DFT results

Experimentally, CsGdHgSe3 (Cmcm) has a band gap of 2.54 eV (orthorhombic, single crystal, (010) face).
Task: estimate the hybrid DFT (HSE06) result for CsGdHgSe₃ (Cmcm).
Answer: calculated E_gap 2.4 eV

Task: estimate the SCAN result for cubic perovskite cesium calcium chloride.
Answer: atomic volume 31 Å3/atom

Task: estimate the BLYP result for CrCl2 (Pnnm) (remark: it relaxed far from the starting structure; in its own antiferromagnetic order).
Answer: net magnetization 0.0 μB per atom

Task: estimate the MS2 result for thorium oxyselenide (P4/nmm).
Answer: formation energy -3.0 eV/atom

Task: estimate the vdW-DF3-opt2 result for YNiGe₃ (Cmmm).
Answer: atomic volume 18 Å3/atom

When RhPb (P6/mmm) is measured, the volume is 20.61 Å³/atom (diffraction).
Task: estimate the MS2 result for CoSn-type RhPb.
Answer: atomic volume 21 Å3/atom

In the lab, ZrS3 (P21/m) shows a highest zone-centre phonon of 530 cm⁻¹ (Raman).
Q: What does DFT (r2SCAN) give for zirconium trisulfide (P2₁/m) (remark: without LO-TO splitting)?
A: The highest optical phonon frequency at Γ is 541 cm⁻¹.

Q: What does r²SCAN, corrected for spin-orbit coupling give for Tl₄PbTe₃ (I4/mcm)?
A: The formation energy is -0.3 eV/atom.